Simulation summary

When AlSb (F-43m) is measured, the highest zone-centre phonon is 319 cm⁻¹ (infrared reststrahlen reflectivity). zinc-blende aluminum antimonide was studied in HSEsol (remark: without LO-TO splitting), where its maximum zone-center phonon frequency (no LO-TO splitting) equals 323 cm⁻¹. Ti3N (space group R-3c) was studied in r2SCAN+DMFT at 600 K with no U on the anions, where its DMFT optical spectral weight below 0.5 eV relative to band theory equals 93 %, its T_vis of a 10 nm metal film from DMFT equals 25 %, its DMFT solar absorptance of a flat surface equals 45.2 %, its α(5000 nm) from DMFT equals 22.1 per μm, its DMFT reflectance at 5000 nm equals 82 % and its energy gap of the paramagnetic phase in the DMFT optical-response calculation equals 0.0 eV.